## Si6BAs [No. 160]
DFT (r2SCAN) results
volume: 18.4 Å³ per atom

## Nd3Al5O12 [No. 230]
DFT (r2SCAN) results
volume: 11.5 Å³ per atom

## KY2S3 [P-3m1]
DFT (r2SCAN) results
volume: 24.1 Å³ per atom

## cubic Sc2O3 [No. 206]
r2SCAN0 results
volume: 11.8 Å³ per atom
lab value: volume = 11.80 Å³/atom (diffraction)

## RbBa2TiO4F [I4/mcm]
DFT (r2SCAN) results
volume: 18.1 Å³ per atom

## Ta3SiO6 [No. 148]
r2SCANh results
volume: 12.2 Å³ per atom

## InAsTe2 [No. 166]
HSEsol results
volume: 27.6 Å³ per atom

## BaSrMgMoO6 [No. 216]
DFT (PBEsol) results
volume: 12.6 Å³ per atom

## Li2Ca6Sc4O11 [No. 166]
DFT (PBEsol) results
volume: 12.8 Å³ per atom

## ordered Na1.5Li1.5Ge [No. 193]
DFT (r2SCAN) results
volume: 20.3 Å³ per atom

## WSeS [No. 160]
HSE06+D3 results
volume: 17.8 Å³ per atom

## InSe [No. 62]
r2SCAN+rVV10 results
volume: 29.3 Å³ per atom

## ordered Ge0.1Si0.9C [No. 156]
hybrid DFT (HSE06) results
volume: 10.4 Å³ per atom

## AgCuP2S2 [No. 144]
DFT (r2SCAN) results
volume: 18.9 Å³ per atom

## BeCdZn2P4 [P21]
DFT (r2SCAN) results
volume: 17.2 Å³ per atom

## Na2CuAsS4 [I-4]
r2SCAN+rVV10 results
volume: 21.5 Å³ per atom